| Compound | Space group | Method | Result | measured |
|---|---|---|---|---|
| CuZn$_2$GaS$_4$ | P$\bar{4}$2m | DD-r2SCANH with spin-orbit coupling | DD-r²SCANH E$_g$(min. direct) − E$_g$(fundamental) 0.00 eV | - |
| Tl$_4$(OH)Cl$_3$ | P1 | r2SCAN, harmonic | softest optical mode frequency at the Γ point (r2SCAN, negative for an unstable mode) 13 cm^-1; max. phonon frequency at q = 0 (r2SCAN, without NAC) 3768 cm^-1; lowest cell-doubling phonon frequency (r2SCAN, negative if imaginary) 4 cm^-1; frequency of the leading phonon instability in r²SCAN (negative, 0 if no mode is unstable) 0 cm^-1; maximum phonon frequency (r2SCAN) 3769 cm^-1; average phonon frequency ⟨ω⟩ calculated with r2SCAN 259 cm^-1 | - |
| ZrAs | Fm-3m | r²SCAN | electron-phonon resistivity at 300 K 41.0 μΩ·cm | ZrAs (P63/mmc): resistivity 393 μΩ cm (powder, 300 K, four-lead) |
| Li2Sn2Ge | P4/mbm | r²SCAN | E$_f$ -0.06 eV per atom | - |
| Mn$_4$Se$_3$S | Pm$\bar{3}$m | r2SCAN+rVV10 | hole effective mass in the heaviest direction 0.56 m₀; vertical energy spacing from the valence band edge to the next band below 0.03 eV; smallest vertical gap to the next band up among states near the conduction band edge 0.00 eV; smallest energy separation to the next band among states near the valence band maximum 0.00 eV | - |
| HgPb$_2$ | I4/mmm | LDA | mass per unit volume 12.84 g/cm^3; N(E$_F$) 0.39 per eV per atom | HgPb2 (body-centred tetragonal, I4/mmm): density 12.1 g/cm³ (X-ray density) |
| Th$_2$PtAg$_2$Hg | P$\bar{6}$m2 | r²SCAN | volume per atom 23.0 Å³ per atom | - |
| Li$_3$IrPd$_2$ | P$\bar{6}$m2 | GGA-PBEsol | E$_f$ -0.32 eV per atom | - |